According to the study of a defect (r2SCAN, against HSE06's band edges), Br_i in Zr3SnO8 (#215) has a defect formation enthalpy at mid-gap E_F under the growth conditions most favourable to the defect of 8.21 eV and an interstitial E_f at E_F = E_g/2 (elemental chemical potential) of 7.13 eV. According to DFT (r2SCAN), the (302) surface plane of NbCuGa (#38) has a γ_surf of 2.14 J/m^2. At the hybrid DFT (HSE06) level, ZnTe (F-43m) shows a computed energy band gap of 2.32 eV. In the lab, it shows a band gap of 2.26 eV (bulk). According to r2SCAN+rVV10, V_Se (q = 0) in ordered W0.75Mo0.25Se2 (#187) has a vacancy-induced Δμ_tot of 0.00 μB. According to r2SCAN+rVV10, RuCd8In15Ge8As32 (I-4) has a volume of 26.3 Å^3/atom. According to DFT (r2SCAN), Mn3Ir5 (#65) has a formation enthalpy of -0.33 eV per atom. At the DFT (r2SCAN) level, the (100) surface plane of K4Au8Ga (#12) shows a γ_surf of 0.49 J/m^2. At the r2SCAN+rVV10 level, Sr8Sb5Cl (#82) shows a total magnetic moment per atom of 0.00 μ_B/atom. At the DFT (r2SCAN) level, the (210) surface plane of NbPtGe (#62) (remark: on (210), C next to Nb, H to Pt) shows an energy of dissociatively adsorbed CH4 with adjacent fragments, using the r²SCAN functional of 0.08 eV. At the r2SCAN, against HSE06's band edges level, interstitial Ni in ScGa3N4 (Cm) shows an E_C − E_D of 1.01 eV and an ionization energy of the deepest defect level, measured from the nearer band edge of 1.01 eV. According to DFT (r2SCAN), W2FeB2 (#127) has a K_0 of 318 GPa. According to r2SCAN, against HSE06's band edges, Y_Ca in ordered Ca7Hg0.5Cd0.5O8 (#123) has an E_C − E_D of 0.57 eV and an ionization energy of the deepest defect level, measured from the nearer band edge of 0.57 eV. At the DFT (r2SCAN) level, YCuOSe (P4/nmm) shows a hydrogenic donor binding energy of 13.2 meV, a donor Bohr radius of 29.3 angstrom and a static dielectric constant for point-charge screening of 18.7. According to DFT (r2SCAN), ScZrSb (I4/mmm) (no spin) has a formation enthalpy of -0.84 eV per atom. According to DFT (r2SCAN), MgPt2Ga2 (#59) has a modulus of rigidity (G) of 38 GPa and a Young modulus of 104 GPa. According to r2SCAN+rVV10, Tl4Sb (P4/mcc) has a modulus of rigidity (G) of 6 GPa and a Young modulus of 18 GPa. According to DFT (r2SCAN), Zr3N (#167) has a γ (most stable face and termination, N-rich limit) of 1.74 J/m^2 and a WF of the most easily formed facet in its most stable termination at the nitrogen-rich chemical potential limit of 3.68 eV. According to DFT (r2SCAN), CdIn2GeAs4 (I-42m) has a K_0 of 59 GPa. At the DFT (r2SCAN) level, V_Nb (q = 0) in Nb2Pt3 (#71) (Nb-rich) shows a defect formation enthalpy ΔH_f of 2.78 eV. According to DD-r2SCANH with spin-orbit coupling, wurtzite-stannite Cu2MgSiS4 has a computed energy band gap of 3.47 eV. When Cu2MgSiS4 (Pmn21) is measured, the band gap is 3.2 eV (powder, UV/Vis/NIR diffuse reflectance). According to DFT (r2SCAN), MnFeGa2 (P4/mmm) has a volume of 13.4 Å^3/atom. At the DFT (r2SCAN) level, Fe5SiB2 (#140) shows a modulus of rigidity (G) of 126 GPa and a Young modulus of 314 GPa. According to r2SCAN+D4, ZrTe3 (#11) has an interlayer sliding barrier of 1.80 meV/Å² and a barrier height for layer gliding (at the higher-barrier gap where there are two) of 1.80 meV/Å². According to r2SCAN+rVV10, Cd12Zn3SnSe16 (I-43m) (substrate: InAs(001)) has an in-plane strain for the best simple epitaxial match to (001)-oriented InAs of 22.7 % and a minimal coincident interface area (MCIA) with InAs(001) at 2% tolerance of 148 Å². At the r2SCAN+rVV10 level, Bi8SnGe7Se20 (P3m1) shows a total magnetic moment per atom of 0.00 μ_B/atom. According to DFT (r2SCAN), Sr3In4O9 (#155) has a volume of 14.7 Å^3/atom. According to DFT (r2SCAN), Ca6Ag16N (#229) has a density of 7.03 g/cm^3, a formation energy with respect to competing phases of -15 meV per atom, an E_coh of 3.06 eV per atom and a total density of states (TDOS) at E_F of 0.30 per eV per atom. At the r2SCANh level, ZrBe16Ge15As32 (#81) shows a density of 4.87 g/cm^3 and a formation energy with respect to competing phases of 31 meV per atom. According to DFT (r2SCAN), the (001) surface plane of ordered Hf0.8Zr0.2N (#87) (remark: on (001), N next to Hf, H to N) has an energy of dissociatively adsorbed NH3 with adjacent fragments, using the r²SCAN functional of -0.31 eV. At the DFT (r2SCAN) level, HfTiC (#12) shows a density of 8.82 g/cm^3, a formation energy with respect to competing phases of 72 meV per atom, an E_coh of 6.92 eV per atom and a total density of states (TDOS) at E_F of 0.56 per eV per atom. According to r2SCAN+rVV10, the (101) surface plane of BiScO4 (#13) (remark: about 1.3 eV less on a face of like energy) has a semi-local DFT electron affinity (EA) of 5.52 eV and an ionization energy (IE) calculated with a semilocal XC functional of 7.09 eV. According to hybrid DFT (HSE06), Cu8Ti15GeO40 (#1) has a density of 4.79 g/cm^3 and a formation energy with respect to competing phases of 61 meV per atom.